Computed values

* chalcopyrite ZnGeAs2 (I-42d): optB88-vdW calculated energy band gap 0.00 eV; vs experimental value: band gap = 1.15 eV (chalcopyrite, 300 K)
* hexagonal La$_{2}$O$_{2}$S, based on the r2SCAN crystal structure: HISS calculated energy band gap 4.54 eV
* hexagonal MnLuO$_{3}$ (P6$_{3}$cm): PBE calculated energy band gap 0.59 eV; vs experimental value: band gap = 1.1 eV (single crystal, onset of optical conductivity)
* Hg$_{3}$Se$_{2}$Br$_{2}$ (C2/m), geometry: r2SCAN-rVV10: evGW0 calculated energy band gap 2.86 eV; vs experimental value: band gap = 2.22 eV (direct)
* TbRbSe$_{2}$ (R$\bar{3}$m), geometry: r2SCAN-rVV10: B3LYP (remark: 4f levels left out) calculated energy band gap 3.12 eV
* B2 CsI: r2SCAN+D3 calculated energy band gap 4.62 eV; vs experimental value: band gap = 6.4 eV
* SbAs (R3m): BLYP (remark: it relaxed far from the starting structure) calculated energy band gap 1.49 eV; vs experimental value: band gap = 0 eV (metallic, no gap)
* BaB$_{6}$ (Pm$\bar{3}$m): HSEsol calculated energy band gap 0.28 eV